Computed values

compound, symmetry, case, theory, remark, result, measured
tetragonal ordered Sc₀.₇₅In₀.₂₅N, I4/mmm, at 3 GPa, r2SCAN, -, calculated band gap 0.97 eV, -
rhombohedral Sc₂SiTe, R3̄m, +2% biaxial strain parallel to (101̄0), AM05, -, "density of states within about 0.2 eV of the Fermi level 0.236 states/eV per atom; mean Fermi velocity 5.239 10⁵ m/s; energy relative to the unstrained cell 6.704 meV/atom; mean in-plane stress, positive in tension 2.237 GPa", -
rhombohedral InAl₄N₂P₃, R3m, +2% biaxial strain parallel to (101̄0), HSE06, -, volume 17.6 Å³ per atom, -
rhombohedral Ti₃MoCN₃, R3m, -, LDA, -, density of states within about 0.2 eV of the Fermi level 0.416 states/eV per atom, -
zinc-blende cadmium selenide, F4̄3m, under uniaxial strain of +1.5% in the [111] direction, HSE06, -, calculated smallest direct gap 1.459 eV, "unstrained CdSe (zincblende, F-43m): band gap 1.7 eV (300 K)"
rhombohedral Ir₄Sb₃AsSe₄, R3, -, HSE06, doubtful: it includes the strain energy of another functional's geometry, energy of mixing from IrSbSe and IrAsSe in the P213 structure 22.20 meV/atom, -
monoclinic WNb₄, C2/m, -, r2SCAN, -, mean distance from the Nb site to its 8 nearest neighbours 2.836 Å, -
Rb3Cd2Cl7, I4/mmm, -, PBEsol, -, mean electron mass 0.42 electron masses, -
monoclinic Li₃TaO₄ (lithium orthotantalate), C2/m, -, HISS, -, calculated band gap 5.19 eV, "Li3TaO4 (alloy, Fm-3m): band gap 4.65 eV"
orthorhombic LaZrNi₂, Amm2, -, PBEsol+DMFT, -, largest lasting moment of a d shell in the paramagnet 0.032 μB; largest instantaneous moment of a d shell 1.034 μB; mass enhancement of the quasiparticles 1.096, -
MgHe2TiF6, Fm-3m, -, LDA, -, lowest optical phonon at the zone centre (negative if imaginary) 54.17 cm⁻¹; mean electronic relative permittivity 2.326; long-wavelength refractive index (mean over directions) 1.525; birefringence (extraordinary less ordinary index) 0.000, -
tetragonal BaAu₂GaGe, I4̄m2, -, SevenNet-0 (machine-learned potential), -, shear modulus (Hill average) 15.35 GPa; Young's modulus (Hill average) 42.67 GPa; elastic constant C11 86.72 GPa; elastic constant C12 54.26 GPa; elastic constant C13 55.37 GPa; elastic constant C33 77.45 GPa, -
Ti2GaN, R-3m, -, r2SCAN, without LO-TO splitting, top optical phonon 597 cm⁻¹, -
TaAlSi, P3212, -, N12, -, energy of formation -0.48 eV per atom, -
PbCdSe2, R-3m, +1% uniaxial strain along [0001], PBEsol, -, volume 25.3 Å³ per atom, -
tetragonal LaAuGa₆, P4/mmm, -, r2SCAN, -, energy of formation -0.48 eV per atom, -
trigonal MgPb₃Sn₂Se₆, P3m1, +1.8% [112̄0]/[11̄00] shear strain, N12, -, energy relative to the unstrained cell 0.675 meV/atom; shear stress 0.455 GPa, -
tetragonal FeMn₄, I4/m, at 12 GPa, LDA, -, net moment 0.00 μB per atom, -
AgCuAl2O4, P-6m2, +1% biaxial strain in the (0001) plane, rMS-RPBEl, -, "energy relative to the unstrained cell 1.952 meV/atom; mean in-plane stress, positive in tension 3.309 GPa", -
tetragonal Ca₃CuAg₂, P4/mmm, -, PBEsol, -, bulk modulus 43 GPa, -
monoclinic Ta₂WTiC₂, Pm, -, r2SCAN, -, "density of states within about 0.2 eV of the Fermi level 0.267 states/eV per atom; Drude plasma energy (mean over directions) 2.634 eV; resistivity times mean free path, ρλ (mean over directions) 27.65 10⁻¹⁶ Ω m²", -
PoSe2, C2/m, -, rVV10, -, energy of formation -0.06 eV per atom, -
tetragonal MgBe₄SSe₄, I4̄m2, -, LDA, -, calculated smallest direct gap 2.480 eV, -
hexagonal La₂PtPdP₂, P6̄m2, +1% biaxial strain parallel to (0001), PBEsol, -, lowest optical phonon at the zone centre (negative if imaginary) 52.37 cm⁻¹, -
hexagonal Ta₄GaC₂P, P6̄m2, -, HSE06, -, elastic constant C33 358.3 GPa; elastic constant C44 191.5 GPa; Poisson's ratio (Hill average) 0.239; longitudinal speed of sound in a polycrystal 5.724 km/s; transverse speed of sound in a polycrystal 3.354 km/s; elastic Debye temperature 461.7 K, -
trigonal Sr₃As₂ (strontium arsenide), P3̄m1, -, LDA, -, hole mass (harmonic mean over directions) 0.240 m_e; shear modulus (Hill average) 19.76 GPa; Young's modulus (Hill average) 51.06 GPa; elastic constant C11 73.53 GPa; elastic constant C12 34.62 GPa, -
cubic MgLuYAl, F4̄3m, -, LDA, -, elastic constant C44 68.62 GPa; Poisson's ratio (Hill average) 0.245; longitudinal speed of sound in a polycrystal 4.490 km/s; transverse speed of sound in a polycrystal 2.609 km/s; elastic Debye temperature 305.9 K, -
hexagonal SrZnAg, P6̄m2, -, rSCAN, doubtful: it includes the strain energy of another functional's geometry, energy of formation -0.26 eV per atom, -
RbInSe, Cmcm, -1% uniaxial strain along [010], r²SCANh, -, calculated band gap 0.54 eV, -
tetragonal FeBe₃, P4/mmm, under uniaxial strain of +1.6% in the [110] direction, WC, not the ground state, net moment 0.00 μB per atom, -
monoclinic SbSAt, P2₁/m, -, PBEsol, -, shear modulus (Hill average) 5.02 GPa; Young's modulus (Hill average) 13.37 GPa; Poisson's ratio (Hill average) 0.330; longitudinal speed of sound in a polycrystal 1.835 km/s; transverse speed of sound in a polycrystal 0.924 km/s, -
ScTlSnBr6, P312, -, SevenNet-l3i5 (machine-learned potential), -, volume 38.8 Å³ per atom, -